Calculated properties

Formula	Symmetry	System	Theory	Remark	Calculated smallest direct gap [eV]	measured
(010)-oriented PbInBa2P surface	P2_1/m	film thickness 9.5 Å	HSEsol	-	0.292	-
SiS	Cmc2_1	nanosheet, 4L	r²SCAN+D3(BJ)	doubtful: the cells may differ in a second way, such as a distortion that only some of them made, so their differences needn't come from the stated change	0.354	-
Sr2TeBr2	P-3m1	(11-20) surface, 4.7 Å film	HSE12	-	4.213	-
(010)-oriented LuHOSe surface	P2_1/m	film thickness 5.8 Å	HSE06	-	3.487	-
(100)-oriented ordered In0.5Ga0.5P0.5Sb0.5 surface	Pmm2	film thickness 6.3 Å	HSE06	-	0.796	-
(100)-oriented γ-TeO2 surface	-	film thickness 6.4 Å	HISS	-	4.317	bulk TeO2 (alpha-TeO2 (paratellurite), P41212): smallest direct gap = 3.79 eV (powder, diffuse reflectance spectroscopy)
Ra2GeO4	I4/mmm	-	r²SCAN	-	3.181	-
(100)-oriented Mg3SSe2 surface	Immm	film thickness 5.7 Å	HSE06	-	1.217	-
(010)-oriented AuBaSbSe3 surface	P2_1/m	film thickness 6.1 Å	HSE06	-	1.675	-
RaBe2P2	I4/mmm	-	BEEF-vdW	-	0.632	-
Sn2Ge3Te5	Cm	(010) surface, 6.4 Å film	HSE06	-	0.666	-
K2NaNbSe4	I-42m	(100) surface, 4.0 Å film	r²SCAN	-	2.297	-
CsAsH2	Cm	-	HSE06	-	2.741	-
(110)-oriented Cu2SiS3 surface	Cmc2_1	film thickness 10.9 Å	PBEsol	-	1.365	bulk Cu2SiS3 (Cc): band gap = 2.56 eV (powder)
Cs2PoI6	Fm-3m	(111) surface, 6.8 Å film	GAM	-	1.829	-
(10-11)-oriented A-type Y2O3 surface	-	film thickness 11.1 Å	HSE06	-	1.246	bulk Y2O3 (Ia-3): band gap = 5.5 eV
(101)-oriented α-AlCuBr4 surface	-	film thickness 5.0 Å	HSE06	-	4.510	bulk AlCuBr4 (P-42c): optical gap = 4.39 eV (powder, diffuse reflectance onset)
In2Ga2STe3	R3m	(11-20) surface, 4.1 Å film	HSE06	-	1.096	-
AuK2Cs3As2	-	(11-20)-oriented film, ~9 Å thick, indexed on the ordered crystal's axes, outermost Au replaced by Ag	HISS+SOC	-	0.770	-
(110)-oriented TiO2-II surface	Pbcn	film thickness 10.5 Å	r²SCAN+rVV10	-	3.078	bulk TiO2 (anatase, I41/amd): smallest direct gap = 3.98 eV (experiment quoted from earlier work)
PtRb2Te2	Immm	-	HISS+SOC	-	2.505	-
(11-20)-oriented ordered Mg0.2Cd0.8S0.4Te0.6 surface	R3m	film thickness 6.6 Å	r²SCAN	-	2.039	-
Rb3AuI2	I4/mmm	(100) surface, 5.1 Å film	HSE06	-	3.937	-
KLiZnO2	C2/m	(100) surface, 9.3 Å film	HSE06	-	2.814	-
(100)-oriented PbB2Se4 surface	I422	film thickness 14.8 Å	r²SCAN+rVV10	-	2.066	-
(11-20)-oriented TlCaSbCl6 surface	P312	film thickness 14.0 Å	HSEsol	-	3.969	-
Hg4TeSO8	P2	nanosheet, 2L	r²SCAN+D3(BJ)	-	2.149	-
ordered PtSe1.8Te0.2	Cm	nanosheet, 1-layer	HSE06+D3(BJ)	-	1.636	-
(10-10)-oriented Mg3N2 surface	P6_3/mmc	film thickness 6.0 Å	PBEsol	-	0.459	bulk Mg3N2 (anti-bixbyite, Ia-3): band gap = 2.8 eV
(100)-oriented Y4CSn2 surface	I4/mmm	film thickness 4.7 Å	HSE06	-	0.623	-
ordered MoSe0.5S1.5	Pm	nanosheet, 3L	r²SCAN+rVV10	-	1.218	-
(010)-oriented WTiO5 surface	Cm	film thickness 9.4 Å	PBEsol	-	1.303	-